First-principles data

Calculations on a two-dimensional structure of ordered In₀.₅Ga₀.₅S₀.₅Se₀.₅ in P3m1 (2 layers) with PBE+D3 (remark: doubtful) yield an E_vac − E_CBM of 5.06 eV.

With PET-OMat-S (machine-learned potential), we obtain for rock-salt barium selenide(001) (6.6 Å film) an E_surf of 0.27 J m-2.

With PET-OMat-S (machine-learned potential), we obtain for TaW in Cmme an average volume per atom of 17.1 Å3/atom.

Calculations on the (110) facet of galena (lead sulphide) in Fm-3m (6.3 Å film) with optB86b-vdW (remark: doubtful: it includes the strain energy of another functional's geometry) yield an E_surf of 0.78 J m-2.

As measured, SrH2 (Pnma) has a = 6.382, b = 3.874, c = 7.322 Å (powder X-ray diffraction, on the paper's own axes). With r2SCAN meta-GGA, we obtain for cotunnite-type strontium hydride a length of lattice vector a of 6.349 Å, a cell parameter along the b axis of 3.843 Å and a unit cell dimension c of 7.305 Å.

With GGA-PBE, we obtain for beta-YDS in C2/m an average bond length from Y to its 6 closest atoms of 2.285 Å.

Calculations on Mg substituting for In (next to 3 P and 1 Sb) in In4P2AsSb in R3m (1 in 16) with GGA-PBE yield a substitutional energy of -0.54 eV.

Calculations on ordered NbAs₀.₅P₀.₅ in Imm2 with PET-MAD-S 1.6 (machine-learned potential) (remark: without LO-TO splitting) yield a maximum zone-center phonon frequency (no LO-TO splitting) of 347 cm-1.

With HSE06@PBE, we obtain for the (110) surface of rock-salt NaBr in Fm-3m (8.4 Å film) an ionization potential of 6.90 eV.

With r2SCAN meta-GGA, we obtain for ordered Sn₀.₅Ge₀.₅ in P6₃mc an electronic density of states near the Fermi level (within about 0.2 eV) of 0.018 states/eV per atom.

Calculations on S substituting for P in tungsten phosphide in I4₁md (1 in 18) with GGA-PBEsol yield a length of lattice vector a of 3.208 Å, a unit cell dimension c of 11.12 Å, a mean dopant–neighbour distance over the 6 closest atoms of 2.453 Å and a relative change in volume per atom of -0.031 %.

Calculations on Se substituting for P (4-fold site) in BaPd₂P₂ in Fmmm (1 in 12) with GGA-PBEsol yield a length of lattice vector a of 6.188 Å, a cell parameter along the b axis of 6.195 Å, a unit cell dimension c of 19.84 Å, a mean dopant–neighbour distance over the 4 closest atoms of 2.543 Å and a relative change in volume per atom of 0.894 %.